Computed values

## SiGe3N4O2 (space group P1)
PBEsol results
bulk modulus: 90 GPa

## tetragonal CuSnO2 (space group P4mm)
LDA results
volume: 13.7 Å³ per atom

## orthorhombic GeSiO4 (space group Cmmm), O-site N (next to 2 Ge and 1 Si), 1 out of 16
PBE results
remark: doubtful
largest spin moment on one atom: 0.549 μB

## rhombohedral InGaSbP (space group R3m)
r2SCAN results
elastic constant C44: 29.18 GPa
Poisson's ratio (Hill average): 0.260
longitudinal speed of sound in a polycrystal: 4.541 km/s
transverse speed of sound in a polycrystal: 2.585 km/s
elastic Debye temperature: 284.3 K

## TaNbN2 (space group Pmm2), O substituting for N (next to 2 Nb and 4 Ta), 12.5% O
optB88-vdW results
remark: doubtful
density of states within about 0.4 eV of the Fermi level: 0.159 states/eV per atom

## RuPdSi2 (space group P21), (001) surface, 14.2 Å film
PBEsol results
surface energy: 2.04 J/m²

## (10-10)-oriented hexagonal Sc2Al surface (space group P6_3/mmc), d_slab = 4.2 Å
LDA results
remark: doubtful: it includes the strain energy of another functional's geometry
surface energy: 1.75 J/m²

## rhombohedral Bi2Te3 (space group R-3m), 2D sheet, layer count 2
HSE03 results
computed band gap: 0.77 eV
measured: Bi2Te3 (rhombohedral tetradymite, R-3m): band gap = 0.14 eV (film, 10 layers, 300 K, ARPES)

## LiOs2CuO6 (space group R32), Ni substituting for Cu, 1 in 4
PBE results
density of states within about 0.4 eV of the Fermi level: 0.650 states/eV per atom

## TaW3 (space group Cmmm), (010) surface, 9.0 Å film
vdW-DF-C09 results
work function: 4.58 eV

## orthorhombic Ca2BiNbO6 (space group Amm2), Nb-site W, 1 out of 4
r2SCAN results
lattice constant a: 7.473 Å
lattice constant b: 5.979 Å
lattice constant c: 9.316 Å
mean distance from the doped site to its 4 nearest neighbours: 1.826 Å
change in volume per atom: -0.933 %

## (100)-oriented orthorhombic PtNiSi2 surface (space group Pmn2_1), d_slab = 3.5 Å
PBE results
work function: 4.58 eV